Simulation summary

crystal, space group, system, theory, calculated band gap Eg [eV], experimental value
AgLa5S8, "I-4, no. 82", -, r²SCAN0, 3.41, -
fcc Ir, Fm-3m, -, SCAN, 0.00, "band gap = 0 eV (a metal, no gap)"
MgPbS2, "P3m1, no. 156", at 2 gigapascals, DFT-r2SCAN, 1.35, -
In3Al9N2, "P-3m1, no. 164", -, WC, 0.00, -
GaSc4N5, "I-4m2, no. 119", fixed In4GaN5 cell, DFT-HSE06, 3.35, -
In2ZnN, Cmcm, +3% uniaxial strain along [100], DFT-PBEsol, 0.00, -
Na2ZnSiSe4, I-4, at 6 GPa, CAM-B3LYP, 5.92, -
Rh8Co, I4/mmm, at 8 GPa, TM, 0.00, -
RbCrSe2O8, P-3, -, TASK, 2.52, -
Sc2In2P3F3, C2, -3% uniaxial strain along [010], GW (G₀W₀@PBE), 1.13, -
AgGdOSe, "P4/nmm, no. 129", -, PBEsol+U, 0.95, -
Au5Ag4Bi, P3m1, on the lattice of Au5In4Bi, DFT-HSE06, 0.00, -